- orthorhombic In₄AlP₄Sb [Imm2], -0.75% axial strain in the [010] direction: GFN1-xTB (tight binding) cell volume per atom 26.4 Å3/atom
- VFeSb [P63/mmc], -3% uniaxial strain along [1-100]: GGA-PBEsol a-axis length 4.262 Å, unit-cell parameter c 5.217 Å, crystallographic density Dx 9.030 g cm⁻³, nearest-neighbor distance averaged over all atoms 2.515 Å, shortest Sb–neighbor distance in the first coordination shell 2.469 Å, longest Sb bond length in the first coordination shell 2.832 Å
- trigonal InGa₃Al₄N₈ [P3m1]: HSE calculated direct gap Eg,dir 2.539 eV
- W4Ru [I4/m]: GGA-PBEsol formation energy 0.13 eV/atom
- monoclinic LiTeO₃F [C2/m]: r2SCAN+D3(BJ) (remark: without LO-TO splitting) highest phonon wavenumber at q = 0 (without LO–TO splitting) 893 cm⁻¹
- monoclinic Zr₆Ga₂FeN₃ [C2/m]: r²SCAN (remark: without LO-TO splitting) highest phonon wavenumber at q = 0 (without LO–TO splitting) 512 cm⁻¹
- cubic MgTiAuLi [F4̄3m]: PET-MAD-S 1.6 (machine-learned potential) Hill-averaged shear modulus GH 39.59 GPa, E_Hill 102.5 GPa, second-order elastic constant C11 109.8 GPa, second-order elastic constant C12 69.60 GPa, second-order elastic constant C44 62.15 GPa, Poisson's ratio from the Hill-averaged bulk and shear moduli 0.294
- orthorhombic ScSbO₄ [Cmmm], -2% (010) biaxial strain: GGA-PBEsol cell volume per atom 11.5 Å3/atom
- monoclinic Pt₃S₂Se₂Te₂ [Cm]: optPBE-vdW (remark: doubtful: it relaxed to a cell whose proportions differ from the given one's by over 8%) calculated bandgap energy 0.00 eV
- Heusler MnCo₂Ti, lattice parameters set to MnCo₂Sn values: r²SCAN (remark: doubtful; without LO-TO splitting) highest phonon wavenumber at q = 0 (without LO–TO splitting) 238 cm⁻¹
- BaPtTeO6 [P312]: PET-OMat-S (machine-learned potential) (remark: without LO-TO splitting) highest phonon wavenumber at q = 0 (without LO–TO splitting) 630 cm⁻¹
- trigonal Mg₂CdZnTe₄ [P3m1]: GGA-PBEsol softest optical mode frequency at q = 0 (negative if unstable) 23.44 cm⁻¹
- trigonal Pt₂S₃Te [P3m1], -1.5% (0001) biaxial strain: r2SCAN+D3(BJ) softest optical mode frequency at q = 0 (negative if unstable) 32.35 cm⁻¹
- orthorhombic Ba₃PdAs₄ [Immm]: DFT-LDA (remark: doubtful: it includes the strain energy of another functional's geometry) formation energy -0.89 eV/atom
- triclinic NaAuCdSiS₂Se₂ [P1], lattice parameters set to NaAgCdSiS₂Se₂ values: HSE calculated bandgap energy 2.10 eV
- NbMo2Si6 [C222], +2% biaxial strain in the (001) plane: SevenNet-0 (machine-learned potential) softest optical mode frequency at q = 0 (negative if unstable) 86.98 cm⁻¹
- TiZrSi2 [C2/m]: GGA-PBEsol electronic DOS in a window of about ±0.2 eV centered on the Fermi energy 0.536 states/eV per atom, average vF 4.413 10⁵ m/s, direction-averaged ωp 5.274 eV, orientationally averaged ρλ figure of merit 10.67 10⁻¹⁶ Ω m²
- BaMn2Sb2 [I4/mmm], +3% uniaxial strain along [100]: GGA-PBEsol (remark: not the ground state) unit-cell parameter c 12.29 Å, crystallographic density Dx 6.543 g cm⁻³, nearest-neighbor distance averaged over all atoms 2.836 Å, shortest Sb–neighbor distance in the first coordination shell 2.646 Å, longest Sb bond length in the first coordination shell 2.659 Å, mean transverse strain ε_trans -1.056 % [expt.: unstrained BaMn2Sb2 (tetragonal ThCr2Si2-type, I4/mmm): a = 4.397, c = 14.33 Å (single crystal, 300 K, single-crystal XRD)]
- Sc2RuCo [Fm-3m]: PET-OMAD-S (machine-learned potential) isotropic aggregate VP 5.601 km s⁻¹, vt (polycrystal) 2.986 km s⁻¹, Debye temperature derived from elastic moduli 401.1 K
- monoclinic CsRbK₂Au₂P₂ [Pm]: PET-OMat-S (machine-learned potential) formation energy -0.48 eV/atom
- NbN [I41md], -2.4% biaxial strain in the (001) plane: DFT-LDA calculated bandgap energy 0.00 eV [expt.: unstrained NbN (Fm-3m): band gap = 0 eV (a metal, no gap)]
- orthorhombic MgLa₂ [Cmcm], -0.5% (001) biaxial strain: AM05 calculated bandgap energy 0.00 eV
- Sc2AlGaN4 [C2/m]: HSE (remark: without LO-TO splitting) highest phonon wavenumber at q = 0 (without LO–TO splitting) 693 cm⁻¹
- MoSbAs [C2/m]: PET-MAD-S 1.6 (machine-learned potential) compression modulus 105 GPa
- triclinic CsTaOBrCl₃ [P1]: GGA-PBEsol vt (polycrystal) 1.297 km s⁻¹, Debye temperature derived from elastic moduli 139.6 K
- NiPdZn2As2 [P-4m2]: LAK (remark: doubtful: it includes the strain energy of another functional's geometry) NiZnAs–PdZnAs mixing energy (F4̄3m endmembers as reference) -14.71 meV/atom
- monoclinic Rh₈CoNi [P2/m]: GGA-PBEsol electronic DOS in a window of about ±0.4 eV centered on the Fermi energy 1.374 states/eV per atom, spin polarisation near the Fermi level -7.89 %, Hill-averaged shear modulus GH 161.1 GPa, E_Hill 405.1 GPa, highest phonon frequency at q = 0 for the cell used in the calculation 272.7 cm⁻¹, largest atomic spin magnetic moment 1.784 μ_B
- tetragonal Hf₂C [P4₂/mnm]: GGA-PBEsol intrinsic resistivity at 300 K 25.8 uOhm cm
- cubic AuAgZnIn [F4̄3m]: GGA-PBEsol formation energy -0.08 eV/atom
- BaCaAu2AsP [C2/m]: HSE BaCaAu₂As₂–BaCaAu₂P₂ mixing energy (P3̄m1 endmembers as reference) 0.463 meV/atom
- orthorhombic Nd₂PtCu [Amm2]: r2SCAN+SOC total magnetic moment per atom 1.82 Bohr magnetons per atom
- tetragonal CsO₄I [I4₁/amd]: DFT-LDA calculated bandgap energy 1.63 eV